Simulation summary

Task: estimate the PBEsol+SOC result for WMoS4 (space group P-6m2) (+2.4% biaxial strain in the (0001) plane).
Answer: calculated VBM–CBM gap 0.48 eV
In experiments on unstrained WMoS4 (alloy, P63/mmc), the band gap is 1.4 eV (photoluminescence at ambient conditions).

Q: What does PBEsol give for Mg₂Pd (space group P6₂22, No. 180)?
A: The density ρ is 4.598 g/cc, the average nearest-neighbor distance is 2.726 angstrom, the a is 5.405 angstrom, the c is 13.28 angstrom and the mean bond length between the Pd site and its 10 nearest neighbours is 2.735 angstrom.